[SevenNet-0 (machine-learned potential)] iron(III) oxide(0001) surface [R-3c], 8.9 Å film: surface energy = 1.02 J/m2 [lab value: Fe2O3 (R-3c): mean surface energy = 1.35 J/m² (300 K)]
[DFT (r2SCAN)] CaCo4Si4Zr [C2/m], neutral V_{Co} defect (site 1 of 2), 30-atom cell, from the pure elements (remark: doubtful: it includes the strain energy of another functional's geometry): formation energy = 1.77 eV
[DFT (LDA)] silver(I) chloride, (001) film, about 11 Å thick, with Au for the outermost Ag: work function = 5.64 eV
[DFT-PBE] ordered Hf0.5Zr0.5NbO4 [P-4m2], H_{O} defect (site 1 of 4), 6.25% H: lattice constant a = 3.586 Å, lattice constant c = 10.18 Å, mean distance from the doped site to its 2 nearest neighbours = 2.051 Å, change in volume per atom = -1.341 %
[PW91] D03 Fe3Ga [Fm-3m], (110) surface, 8.0 Å film: work function = 4.72 eV
[optB86b-vdW] AsPTe3 [C2/m] (remark: doubtful: the gap is so narrow that the bands may be inverted): hole mass (harmonic mean over directions) = 0.126 m_e
[DFT-PBEsol] CuNi(11-20) surface [P-6m2], 6.2 Å film: surface energy = 2.36 J/m2
[DFT-PBE] Br2ClCsPb [P4/mmm]: electron effective mass = 0.23 m_e
[DFT-PBEsol] hcp nickel(0001) surface, 18.1 Å film: mean distance to the nearest neighbour = 2.438 Å, distance between the film's outermost nuclei = 16.02 Å, shortest distance between two atoms = 2.430 Å
[DFT-PBE] ordered In0.5Ga0.5S0.5Te0.5(100) surface [Pmn21], 8.2 Å film (remark: doubtful: it includes the strain energy of another functional's geometry): surface energy = 0.06 J/m2
[PET-OMat-S (machine-learned potential)] NiPdSi2 [Pmn21], neutral V_{Si} defect (site 2 of 2), 32-atom cell, from the pure elements: formation energy = 0.80 eV
[SevenNet-0 (machine-learned potential)] MgO6Zn5 [R3], neutral V_{Zn} defect (site 3 of 3), 24-atom cell, from the pure elements: formation energy = 5.49 eV
[r²SCAN+SOC] TaWSi4 [Cmmm], (010) surface, 15.9 Å film: density of states within about 0.2 eV of the Fermi level = 0.298 states/eV per atom
[r²SCAN+D3(BJ)-ATM] Ba2K5Sb3 [I4/mmm] (remark: doubtful: it includes the strain energy of another functional's geometry): formation energy = -0.79 eV/atom
[DFT (r2SCAN)] Si4TaTi [Amm2], neutral H_{i} defect, 30-atom cell: largest shift of a host atom = 0.159 Å
[DFT (r2SCAN)] rhombohedral bismuth(11-20) surface, 6.9 Å film: electron affinity = 4.30 eV
[LAK] Al2AsGaSb2 [P3m1]: electron effective mass = 0.10 m_e
[vdW-DF-cx] Ge2PdPt [Pmn21]: density of states within about 0.4 eV of the Fermi level = 0.281 states/eV per atom
[r²SCAN+D3(BJ)] rock-salt lanthanum antimonide, neutral V_{Sb} defect, 32-atom cell, Sb-rich: formation energy = 3.69 eV
[DFT-PBE] Mo3S4Se2, Cl_{S} defect (site 3 of 4) in a sheet, 1 in 12 (remark: doubtful): ionization potential = 4.14 eV
[DFT-PBE] AsCsFe2Si [I4mm]: density of states within about 0.2 eV of the Fermi level = 0.791 states/eV per atom, spin polarisation near the Fermi level = -67.74 %, largest spin moment on one atom = 1.428 μB
[DFT-PBE] AsBrCrLi [P3m1], neutral V_{Cr} defect, 36-atom cell: mean outward shift of the defect site's first shell of neighbours = 0.020 Å, largest shift of a host atom = 0.156 Å
[DFT-PBEsol] BiFeGaMn [Pmn21]: density of states within about 0.2 eV of the Fermi level = 0.696 states/eV per atom, spin polarisation near the Fermi level = -18.79 %, largest spin moment on one atom = 2.570 μB
[DFT-PBEsol] MoNb2W2(100) surface [C2/m], 6.5 Å film (remark: doubtful: it includes the strain energy of another functional's geometry): surface energy = 3.28 J/m2
[DFT (LDA)] MnP-type NiSi [Pnma], (100) surface, 10.3 Å film: density of states within about 0.2 eV of the Fermi level = 0.412 states/eV per atom
[DFT-PBEsol] palladium, (111) film, about 11 Å thick, with Ni for the outermost Pd: work function = 4.94 eV
[DFT-PBEsol] ordered Sc0.5In0.5N [Pmm2] (remark: doubtful): hole mass (harmonic mean over directions) = 0.783 m_e
[DFT-PBE] Cu3Au-type MnPt3(111) surface, 11.3 Å film: surface energy = 1.64 J/m2
[DFT-PBEsol] CuO2Zn(110) surface [Pmma], 6.0 Å film: work function = 4.52 eV
[DFT-PBE] TiSi [Cmmm] (remark: doubtful: it includes the strain energy of another functional's geometry): formation energy = -0.52 eV/atom [lab value: TiSi (Pnma): formation enthalpy = -145 kJ/mol (direct reaction calorimetry)]
[DFT-PBE] CuAlNCl [P3m1]: volume = 14.2 Å³/atom
[PET-OMat-S (machine-learned potential)] CaLaIn2 [I4/mmm]: bulk modulus = 41 GPa